First-principles data

Task: estimate the r2SCAN+rVV10 result for CdPo in Fm-3m.
Answer: average volume per atom 29.9 Å³/atom
In experiments on CdPo (F-43m), the volume is 37.01 Å³/atom (diffraction).

Q: What does r2SCAN+rVV10 give for BaPtH4 in #14?
A: The average volume per atom is 13.9 Å³/atom.

Task: estimate the DFT-r2SCAN result for Ca2Cu in #139.
Answer: minimum over directions of the r2SCAN phonon-limited resistivity ρ at 300 K 13.51 μΩ cm, maximum-to-minimum directional resistivity ratio from the r²SCAN functional 1.13, phonon-limited resistivity at 77 K from the Ziman formula (r2SCAN) 2.96 μΩ cm, r2SCAN relative temperature coefficient of the electron-phonon resistivity, d(ln ρ)/dT, at 300 K 0.346 % per K, Drude momentum relaxation time at T = 300 K calculated with r²SCAN 14.1 fs and unscreened plasma frequency ωp from the r²SCAN functional 4.86 eV

Q: What does r2SCAN, from the optical spectrum give for CsOs2B2 in I4/mmm (wavelength: 633, thickness: 10)?
A: The Drude plasma frequency is 3.59 eV.

Task: estimate the DFT-r2SCAN result for AlGeSe in #166.
Answer: average volume per atom 25.0 Å³/atom

Q: What does DFT-r2SCAN give for HfMo2O8 in P213?
A: The formation energy is -2.55 eV atom⁻¹.

Q: What does r2SCAN+rVV10 give for YCo2Si2 in #139?
A: The total magnetic moment per atom is 0.00 μB/atom.

Q: What does DFT-r2SCAN give for NaScS2 in #166?
A: The formation energy is -2.02 eV atom⁻¹.

Q: What does PBEsol with the coupling to phonons give for ZrTiTlC in P-3m1?
A: The electronic specific heat coefficient γ is 3.16 mJ/(mol K²).

Task: estimate the DFT-PBEsol result for NiBeSi in #216.
Answer: electron-phonon resistivity at 300 K 14.6 μΩ cm

Task: estimate the scattering in proportion to the density of states in r2SCAN with spin-orbit coupling result for GaGeTe in R-3m (temperature: 600, doping: 20).
Answer: S (n-type, 10²⁰ cm⁻³, 600 K, τ ∝ 1/DOS) -143 μV K⁻¹ and Seebeck coefficient α at 600 K for 10²⁰ cm⁻³ hole doping with relaxation time τ ∝ 1/DOS 44 μV K⁻¹

Q: What does AMSET (r2SCAN's bands fitted to HSE06's, with spin-orbit coupling) give for Cs2LiBiBr6 in #225 (temperature: 300, bands: hse06, carriers: holes, doping: 19)?
A: The S (AMSET, p = 10¹⁹ cm⁻³, T = 300 K) is 459 μV K⁻¹, the AMSET power factor S²σ at optimal hole doping at 300 K is 20.8 μW/(cm K²) and the maximum p-type thermoelectric figure of merit at 300 K (assumed κL) is 0.44.

Q: What does r2SCAN, initial state alone give for AgTaS3 in #63 (element: S)?
A: The average sulfur 2p3/2 XPS binding energy (initial-state estimate) is 161.49 eV and the maximum S 2p3/2 BE difference between sites (initial-state estimate) is 0.04 eV.

Q: What does DFT-r2SCAN give for FeSb2 in Pnnm?
A: The crystal density is 7.87 g/cm³, the energy relative to competing phases is 74 meV/atom, the crystal binding energy relative to isolated atoms is 3.18 eV atom⁻¹ and the DOS at EF is 0.39 per eV per atom.
In experiments on it, the density is 8.154 g/cm³ (loellingite, 298 K).

Task: estimate the DFT-r2SCAN result for Pt5GeP in P4/mmm.
Answer: energy width of the hyperbolic regime 0.00 eV, CIELAB chroma C*ab 3, perceptual lightness L* 81, CIELAB a* 1, CIE 1976 colour parameter b* -3 and smallest principal plasma frequency ħω_p 3.13 eV

Q: What does DFT-r2SCAN give for K4SeS in I41/amd?
A: The crystal density is 2.07 g/cm³, the energy relative to competing phases is 2 meV/atom and the crystal binding energy relative to isolated atoms is 2.76 eV atom⁻¹.

Q: What does phonons alone in r2SCAN, at 300 K give for Sc2OsPt in #225?
A: The r2SCAN electron mean free path at 300 K is 60.4 nm.

Q: What does DFT-r2SCAN give for CaLu3Pd4 in #229?
A: The average 700–1350 nm optical absorption per particle volume for a small spherical nanoparticle in water is 4.5 μm² per μm³ and the average 400–700 nm optical absorption per particle volume for a small spherical nanoparticle in water is 40.0 μm² per μm³.

Q: What does r2SCAN+rVV10 give for KNb2S4 in P-6m2 (remark: only rough, in a semimetal)?
A: The second-largest principal plasma energy ħω_p as a fraction of the largest is 1.

Task: estimate the AMSET without the carriers' screening of phonons (r2SCAN's bands fitted to HSE06's, with spin-orbit coupling) result for LiRhS2 in #164 (temperature: 300, bands: hse06, carriers: holes, doping: 19).
Answer: μh (AMSET, 300 K) 35 cm²/(V s), AMSET hole mobility along the second-best axis at 300 K 46 cm²/(V s), relative contribution of polar optical phonons to hole scattering in the pure crystal at 300 K 85 %, polar optical phonon scattering rate of holes in the pure crystal at 300 K 30.8 per ps, μh (p = 10¹⁹ cm⁻³, 300 K, AMSET) 19 cm²/(V s) and electrical conductivity σ computed with AMSET for 10¹⁹ cm⁻³ hole doping at 300 K 31 S/cm

Q: What does DFT-r2SCAN give for TaVAl6 in #123?
A: The formation energy is -0.35 eV atom⁻¹.

Task: estimate the DFT-r2SCAN result for Sr6MgH12Br2 in P-3.
Answer: total magnetic moment per atom 0.00 μB/atom

Task: estimate the DFT-r2SCAN result for CaB2O4 in Pbcn.
Answer: crystal density 2.71 g/cm³, energy relative to competing phases 22 meV/atom and crystal binding energy relative to isolated atoms 6.60 eV atom⁻¹
When it is measured, the density is 2.702 g/cm³ (I).

Q: What does DFT-PBE give for ThIrB in #14?
A: The average volume per atom is 18.4 Å³/atom.

Q: What does derived from G₀W₀@r2SCAN give for hexagonal GST-124 in #166 (start: r²SCAN)?
A: The calculated G0W0 bandgap mismatch relative to a target of 0.8 eV is 0.25 eV.

Task: estimate the DFT-r2SCAN result for Ti2TaSb in #225.
Answer: crystal density 9.48 g/cm³, energy relative to competing phases 187 meV/atom, crystal binding energy relative to isolated atoms 5.19 eV atom⁻¹ and DOS at EF 0.53 per eV per atom

Q: What does r2SCAN with independent particles and HSE06's gap, where absorption reaches 1 per μm give for cadmium pertechnetate (CdTc2O8) in #164 (remark: by direct transitions alone, 0.04 eV above the indirect gap)?
A: The photon energy at α = 1 × 10⁴ cm⁻¹ is 4.96 eV.

Task: estimate the r2SCAN+rVV10 result for SrZn2Al2 in #139.
Answer: total magnetic moment per atom 0.00 μB/atom

Q: What does DFT-r2SCAN give for CsSbO2 in #15?
A: The formation energy is -1.64 eV atom⁻¹.

Q: What does DFT-r2SCAN give for NiSbTe in #156?
A: The formation energy is -0.19 eV atom⁻¹.

Q: What does DFT-HSE06 give for Pb2(PF6)F3 in #150?
A: The calculated band gap is 6.83 eV.

Task: estimate the DFT-HSE06 result for MgMn2Bi2 in #164.
Answer: calculated Eg (direct) 0.60 eV